Computed values

According to DFT-PBEsol, CsBr (#194) has an average volume per atom of 58 Å³ per atom.
At the LAK level, cubic double perovskite MgSr2TeO6 shows an average volume per atom of 13 Å³ per atom.
According to PBE+D3(BJ), MgSiO3 (#72) has an average volume per atom of 14 Å³ per atom. As measured, MgSiO3 (Pbca) has a volume of 10.43 Å³/atom (diffraction).
According to DFT-PBEsol, MnSeTe (#14) (-1.2% uniaxial deformation along [001]) has an average volume per atom of 19 Å³ per atom.
At the DFT-PBE level, GaSc2N3 (#164) shows an average volume per atom of 11 Å³ per atom.
At the PET-MAD-S 1.6+D3(BJ) (machine-learned potential) level, Sb2STe2 (P3m1) (-1.2% biaxial strain in the (0001) plane) shows an average volume per atom of 29 Å³ per atom.
According to PET-OMat-S (machine-learned potential), Rb2LiBiCl6 (#123) has an average volume per atom of 32 Å³ per atom.
According to PBE+D3(BJ), hcp Zn (P63/mmc) (at 8 GPa) has an average volume per atom of 13 Å³ per atom. When Zn (P63/mmc) at ambient pressure is measured, the volume is 15.21 Å³/atom (diffraction).
According to SevenNet-0 (machine-learned potential), Sr4RuIrO8 (C2/m) (-1% biaxial strain in the (010) plane) has an average volume per atom of 14 Å³ per atom.
According to DFT (r2SCAN), In3ScN4 (#7) has an average volume per atom of 15 Å³ per atom.
At the PBE+D3(BJ) level, Ti2Se3Te (P3m1) (-0.5% biaxial strain in the (0001) plane) shows an average volume per atom of 22 Å³ per atom.
According to vdW-DF2, Cs2NaYCl6 (Fm-3m) has an average volume per atom of 32 Å³ per atom. As measured, Cs2NaYCl6 (Fm-3m) has a volume of 30.97 Å³/atom (diffraction).